r2SCAN run on CaAu2Sn3 (space group C2/m) finished: modulus of rigidity (G) = 18.7 GPa, E-modulus = 50.9 GPa, ν = 0.36, theoretical density = 8.95 g/cm^3, hydrostatic bulk modulus = 59.5 GPa, A^U = 0.64
r2SCAN run on Sr2Cu3AgAs4 (space group P-4m2) finished: modulus of rigidity (G) = 31.5 GPa, E-modulus = 83.5 GPa, ν = 0.32, theoretical density = 6.60 g/cm^3, hydrostatic bulk modulus = 79.0 GPa, A^U = 0.37
r²SCAN+U run on CrVAsO6 (space group P42nm) finished: modulus of rigidity (G) = 138 GPa, E-modulus = 348 GPa, ν = 0.27, theoretical density = 5.28 g/cm^3, hydrostatic bulk modulus = 248 GPa, A^U = 1.0
r2SCAN run on Ba4SrCa3 (space group Pmn21) finished: modulus of rigidity (G) = 7.3 GPa, E-modulus = 18.1 GPa, ν = 0.23, theoretical density = 2.82 g/cm^3, hydrostatic bulk modulus = 11.2 GPa, A^U = 0.39
r2SCAN run on monoclinic barium magnesium disilicate finished: modulus of rigidity (G) = 36.9 GPa, E-modulus = 96.3 GPa, ν = 0.30, theoretical density = 4.33 g/cm^3, hydrostatic bulk modulus = 80.8 GPa, A^U = 0.53 [observed: bulk modulus 85 GPa (high-pressure synchrotron X-ray diffraction); Ba2MgSi2O7 (phase not stated): density 4.26 g/cm³ (Eu-doped)]
r2SCAN run on Co3Ga2Al (space group P4/mmm) finished: modulus of rigidity (G) = 102 GPa, E-modulus = 259 GPa, ν = 0.27, theoretical density = 8.24 g/cm^3, hydrostatic bulk modulus = 185 GPa, A^U = 0.79
r²SCAN+rVV10 run on CaInAs (space group P4/nmm) finished: modulus of rigidity (G) = 24.9 GPa, E-modulus = 62.3 GPa, ν = 0.25, theoretical density = 4.75 g/cm^3, hydrostatic bulk modulus = 41.9 GPa, A^U = 0.79
r2SCAN run on Zn6GaAl12 (space group R-3) finished: modulus of rigidity (G) = 32.4 GPa, E-modulus = 86.7 GPa, ν = 0.34, theoretical density = 4.39 g/cm^3, hydrostatic bulk modulus = 88.5 GPa, A^U = 0.04
r2SCAN run on La2Zn6In (space group P-3m1) finished: modulus of rigidity (G) = 21.2 GPa, E-modulus = 57.5 GPa, ν = 0.36, theoretical density = 7.10 g/cm^3, hydrostatic bulk modulus = 67.2 GPa, A^U = 3.2
r2SCAN run on Y3Co3Al (space group Cmcm) finished: modulus of rigidity (G) = 30.2 GPa, E-modulus = 80.6 GPa, ν = 0.33, theoretical density = 5.72 g/cm^3, hydrostatic bulk modulus = 80.0 GPa, A^U = 0.18
r2SCAN run on MgRh2Ga (space group Fm-3m) finished: modulus of rigidity (G) = 92.6 GPa, E-modulus = 236 GPa, ν = 0.27, theoretical density = 8.97 g/cm^3, hydrostatic bulk modulus = 175 GPa, A^U = 0.04
r2SCAN run on Zn2GeSiAs4 (space group I-4) finished: modulus of rigidity (G) = 46.2 GPa, E-modulus = 114 GPa, ν = 0.24, theoretical density = 5.01 g/cm^3, hydrostatic bulk modulus = 73.3 GPa, A^U = 0.49
r2SCAN run on Ti2Ag (space group I4/mmm) finished: modulus of rigidity (G) = 49.3 GPa, E-modulus = 130 GPa, ν = 0.32, theoretical density = 6.60 g/cm^3, hydrostatic bulk modulus = 121 GPa, A^U = 2.3
r2SCAN run on CaLaY (space group P4/nmm) finished: modulus of rigidity (G) = 15.6 GPa, E-modulus = 38.7 GPa, ν = 0.24, theoretical density = 3.87 g/cm^3, hydrostatic bulk modulus = 24.8 GPa, A^U = 1.1
r2SCAN run on ZrRu2 (space group P63/mmc) finished: modulus of rigidity (G) = 67.5 GPa, E-modulus = 185 GPa, ν = 0.37, theoretical density = 9.93 g/cm^3, hydrostatic bulk modulus = 233 GPa, A^U = 0.17
r2SCAN run on Ca2SnO2S2 (space group C2/m) finished: modulus of rigidity (G) = 26.8 GPa, E-modulus = 70.8 GPa, ν = 0.32, theoretical density = 3.86 g/cm^3, hydrostatic bulk modulus = 64.5 GPa, A^U = 2.3
r2SCAN run on Ti4FeRu (space group Amm2) finished: modulus of rigidity (G) = 80.1 GPa, E-modulus = 203 GPa, ν = 0.27, theoretical density = 6.51 g/cm^3, hydrostatic bulk modulus = 144 GPa, A^U = 0.15
r2SCAN run on Hf2ZrPd4As4 (space group Pm) finished: modulus of rigidity (G) = 55.2 GPa, E-modulus = 146 GPa, ν = 0.32, theoretical density = 9.81 g/cm^3, hydrostatic bulk modulus = 133 GPa, A^U = 0.22
r²SCAN+rVV10 run on Sr2CdAsP (space group Cmc21) finished: modulus of rigidity (G) = 30.0 GPa, E-modulus = 74.5 GPa, ν = 0.24, theoretical density = 4.73 g/cm^3, hydrostatic bulk modulus = 47.2 GPa, A^U = 0.34
r2SCAN run on BaSrAgAu (space group Amm2) finished: modulus of rigidity (G) = 14.3 GPa, E-modulus = 37.3 GPa, ν = 0.30, theoretical density = 6.72 g/cm^3, hydrostatic bulk modulus = 31.5 GPa, A^U = 0.19
r2SCAN run on SrRuSn4 (space group I4/mcm) finished: modulus of rigidity (G) = 32.8 GPa, E-modulus = 81.4 GPa, ν = 0.24, theoretical density = 6.86 g/cm^3, hydrostatic bulk modulus = 49.4 GPa, A^U = 0.55
r2SCAN run on FeNi3Zn2 (space group P4/mmm) finished: modulus of rigidity (G) = 60.7 GPa, E-modulus = 163 GPa, ν = 0.34, theoretical density = 8.73 g/cm^3, hydrostatic bulk modulus = 169 GPa, A^U = 3.1
r2SCAN run on ZCTC (space group I-4) finished: modulus of rigidity (G) = 4.4 GPa, E-modulus = 11.4 GPa, ν = 0.28, theoretical density = 2.42 g/cm^3, hydrostatic bulk modulus = 5.7 GPa, A^U = 4.1
r2SCAN run on ZrAuGa (space group P6_3mc) finished: modulus of rigidity (G) = 66.7 GPa, E-modulus = 171 GPa, ν = 0.28, theoretical density = 10.7 g/cm^3, hydrostatic bulk modulus = 129 GPa, A^U = 0.13